Ga2In3P2Sb3 (space group Cm) was studied in PBEsol, where its calculated band gap equals 0.0 eV. Within r2SCAN, the (10-10) surface of Y3PtAl3Ge2 (space group P-62m) (6.0 Å film) is found to have a calculated band gap of 0.0 eV. Within PBEsol, the (001) GeO4Si surface (space group P-421m) (5.6 Å thick film) is found to have a calculated band gap of 2.9 eV. the (10-11) hexagonal B2Mg surface (6.3 Å thick film) was studied in PBEsol, where its calculated band gap equals 0.0 eV. In experiments on bulk B2Mg (P6/mmm), the band gap is 0 eV (a metal, no gap).